First-principles data

Na2Cu2USe4 (space group C2/m) by r2SCAN → largest spin moment within a sphere 2.04 μB
antiperovskite manganese nickel nitride (space group Pm-3m) by r2SCAN → largest spin moment within a sphere 3.08 μB
Co3 Ga8 Y3 (space group Immm) by r2SCAN → largest spin moment within a sphere 1.74 μB
La2 Mg1 Y6 (space group Pnnm) by r2SCAN → largest spin moment within a sphere 0.24 μB
Ac2 Ba2 Mn4 O11 (space group Cmmm) by r2SCAN+U → largest spin moment within a sphere 3.33 μB
TlFe2Se2 (space group Cmcm) by r2SCAN → largest spin moment within a sphere 3.04 μB
Co2 Ge2 N1 Sr2 (space group C2/m) by r2SCAN → largest spin moment within a sphere 1.19 μB
Ba2 Co2 O6 Pa1 (space group R-3m) by r2SCAN+U → largest spin moment within a sphere 2.15 μB
Co4NiIn5 (space group P4/mmm) by r2SCAN → largest spin moment within a sphere 1.24 μB
Ge1 Mg1 Mn1 (space group Pnma) by r2SCAN → largest spin moment within a sphere 3.71 μB, best other order less best altermagnet -100 meV per magnetic atom; vs lab value: Ge1 Mg1 Mn1 (P4/nmm): ordered moment 3.3 μB (powder, for Mn, 2 K, neutron diffraction)
Cu1 O16 S2 Sb6 (space group P-1) by r2SCAN+rVV10 → largest spin moment within a sphere 0.66 μB
Ca3 Ni1 Pd8 (space group R-3m) by r2SCAN → largest spin moment within a sphere 0.90 μB